Calculated properties

We ran r²SCAN on LuVPO [Pmma] and found that its crystal density is 6.684 g/cm3, its ⟨d_NN⟩ is 2.233 Å, its a is 5.587 Å, its lattice constant b is 4.069 Å, its lattice parameter c is 5.965 Å and its average distance from the P site to its 7 nearest neighbors is 2.794 Å.
When CdCu2O3 [Cmmm] is calculated with PBEsol+DMFT, the theoretical bandgap energy is 1.20 eV.
When spinel CuRh2S4 [Fd-3m] is calculated with PBEsol (remark: doubtful: the average over energy may be far from the value at the Fermi level itself, and can even change the other way), the DOS near E_F (about ±0.4 eV) is 0.500 states/eV per atom.
When Rb2SnSb2 [Ibam] is calculated with LDA, the formation energy is -0.35 eV/atom.
When RhGa2Al6 [P-62m] is calculated with PBEsol+DMFT, the maximum PM-phase persistent d-shell moment is 0.035 μ_B, the max. d-shell μ_inst is 1.079 μ_B and the quasiparticle mass enhancement 1/Z is 1.006.
When FePdP [P4/nmm] is calculated with r²SCAN (remark: doubtful: two programs disagree under PBEsol), the magnetic moment per atom is 0.31 Bohr magnetons per atom.
We ran SCAN+rVV10 on KNa2P [Pmmn] and found that its formation energy is -0.41 eV/atom.
When Bi2S2Se [R-3m] is calculated with r2SCAN+D3(BJ), the formation energy is -0.44 eV/atom.
Experiment gives CO2 (Pa-3) a volume of 14.82 Å³/atom (150 K, diffraction). We ran r2SCAN+D3(BJ) on CO2-III [Cmce] (remark: doubtful: two programs disagree under rVV10) and found that its volume per atom is 13.9 Å3/atom.
We ran HSE06 on Sc4CoNi3Ga8 [Cm] and found that its theoretical bandgap energy is 0.00 eV.
When Ni2Ti3Cu3Al2 [Pm] is calculated with LDA, the DOS near E_F (about ±0.2 eV) is 1.041 states/eV per atom and the maximum site-projected spin moment is 0.002 μ_B.
We ran PBEsol on Cs2PdCdBr6 [I4/mmm] and found that its effective mass of electrons is 0.34 m0.
We ran evGW0@r2SCAN on Li2TiF6 [P42/mnm] (biaxial ε_∥ = +0.8%, (100) plane) and found that its theoretical minimum direct band gap is 9.535 eV.
When unstrained Cs2SiF6 (Fm-3m) is measured, a = 8.89 Å. When Cs2SiF6 [Fm-3m] (biaxial ε_∥ = +1%, (111) plane) is calculated with HSE06, the a is 9.039 Å, the crystal density is 3.669 g/cm3, the ⟨d_NN⟩ is 2.036 Å, the shortest bond length from Si to its first coordination sphere is 1.698 Å, the longest center-to-vertex distance in the Si coordination polyhedron is 1.698 Å and the strain perpendicular to the (111) plane is -0.989 %.
We ran r²SCAN on Fe2Pt [P-3m1] and found that its DOS near E_F (about ±0.2 eV) is 0.958 states/eV per atom, its spin polarization near E_F is -70.76 % and its maximum site-projected spin moment is 3.168 μ_B.
We ran SevenNet-l3i5 (machine-learned potential) on Sn5ZnSe5Te [Pmm2] and found that its formation energy is -0.39 eV/atom.